DFT results

compound	symmetry	functional	remark	result	measured
rhombohedral FeBiO3	-	revPBE+D3	in its own antiferromagnetic order	total magnetic moment per atom 0.00 Bohr magnetons per atom	FeBiO3 (perovskite): saturation moment per atom 0.01 μB (in a saturating field, 5 K, weak ferromagnetism of canted antiferromagnet, epitaxial film, SQUID magnetometry)
AuCl3	P21/c	HSE06, corrected for spin-orbit coupling	-	calculated band gap 2.78 eV	-
LiMnPO4	Pnma	GGA-PBE	-	Mn spin moment 4.13 Bohr magnetons	ordered moment 4.29 μB (for Mn)
HgBaSe2	Pmc21	rVV10	-	V/N 32.2 Å3/atom	volume 30.76 Å³/atom (153 K, diffraction)
chalcanthite (CuSO4·5H2O)	-	optB86b-vdW	-	V/N 8.6 Å3/atom	volume 8.55 Å³/atom (295 K, diffraction)
CaCl2-type CaBr2	Pnnm	GGA-PBE	-	V/N 34.0 Å3/atom	volume 32.74 Å³/atom (diffraction)
orthorhombic W3Al2O12	-	PBE+U	-	bulk modulus K 62 GPa	-
marcasite-type FeSe2	Pnnm	revPBE	-	P-wave velocity 5.74 km/s; transverse sound velocity 3.56 km/s; Debye temperature θD 454 K	Debye temperature 366 K (calorimetric, near 0 K, from T^3 law)